crystal; symmetry; case; method; remark; calculated band gap [eV]; observed
half-Heusler BiErNi; -; -; PBEsol+DMFT; 4f levels left out; 0.00; -
rhombohedral Al₇AsP₂Sb₄; R3m, no. 160; -; HSE12s; -; 1.00; -
Pb2Cd3SeTe4; Cm; -; evGW0@r²SCAN; -; 1.70; -
trigonal SSe₄Sn₆Te; P3m1, no. 156; -; HSE06 hybrid DFT; doubtful; 0.30; -
trigonal Cd₃Pb₃SSe₅; P3m1, no. 156; -; HSE12s; -; 1.52; -
KBaBi; F-43m; -; CAM-B3LYP; -; 3.53; -
tetragonal MoNi₄; I4/m, no. 87; +2% biaxial strain in the (110) plane, other dimensions held; DFT (PBEsol); -; 0.00; unstrained MoNi4 (I4/m): band gap 0 eV (metallic, no gap)
Pb5HgS6; C2/m; +1.6% biaxial strain in the (001) plane; vdW-DF2; -; 0.73; -
inverse perovskite Ca₃OSn; -; -0.75% biaxial strain in the (110) plane; PBE0; -; 1.04; -
rhombohedral AlInSe₆Zn₃; R3, no. 146; -; HSE06 hybrid DFT; -; 2.34; -
MnFe11Ir4; Pm-3m; -; r²SCAN+rVV10; -; 0.00; -
LaPdPtGe2; I-4m2; -; r2SCAN meta-GGA; -; 0.00; -
Mg2AuCu3; R-3m; -; HSE06 hybrid DFT; -; 0.00; -
CaPt3Si2; P6/mmm; on the lattice of CaNi3Si2; rMS-RPBEl; -; 0.00; -
tetragonal CaHg₄Sr₅; P4/mmm, no. 123; -; DFT (PBEsol); -; 0.00; -
monoclinic sulphur trioxide; P2₁/c, no. 14; +2% biaxial strain in the (001) plane; rev-vdW-DF2; -; 4.98; -
orthorhombic Co₃FeMnNi₃; Cccm, no. 66; -; r2SCAN meta-GGA; -; 0.00; -
monoclinic C₆Cl₄S₄; P2₁/c, no. 14; -1.2% uniaxial strain along [001]; DD-r²SCANH; -; 3.20; -
monoclinic Co₃FePd₃; Cm, no. 8; -; HSE06 hybrid DFT; -; 0.00; -
tetragonal Al₂CuTi; P4/mmm, no. 123; -; M06-SX; -; 0.00; -
tetragonal Ba₂Se₂Te; I4/mmm, no. 139; -; WC; -; 1.11; -
monoclinic gallium antimonate; C2/m, no. 12; -; HSE06 hybrid DFT; -; 3.23; -
hexagonal C₂GaNb₄P; P6̄m2, no. 187; at 3 GPa; AM05; -; 0.00; -
tetragonal IrPrSi; P4/nmm, no. 129; -; r2SCAN meta-GGA; -; 0.00; -
trigonal HfPtS₆Sn; P3m1, no. 156; on the lattice of HfSnPtSe6; rev-vdW-DF2; -; 0.62; -
magnesium aluminate spinel; -; -0.75% uniaxial strain along [111]; HSE06 hybrid DFT; -; 7.21; -
orthorhombic GaPb₃Pd₂; Fmm2, no. 42; -; optPBE-vdW; -; 0.00; -
monoclinic C₁₀H₆O₆; C2/c, no. 15; at 1 GPa; HSE06+D3(BJ); -; 3.17; -
orthorhombic Al₅Ir₆Li; Cmmm, no. 65; +0.5% uniaxial strain along [001]; r2SCAN meta-GGA; -; 0.00; -
tetragonal GaGeMn₆; P4/mmm, no. 123; -2% biaxial strain in the (100) plane; HSE06 hybrid DFT; -; 0.00; -
monoclinic As₃Li₄PSr₄; Pm, no. 6; at 3 GPa; HSE03; -; 1.46; -
Ti3NbSiC2; Cmcm; -; HSE06 hybrid DFT; -; 0.00; -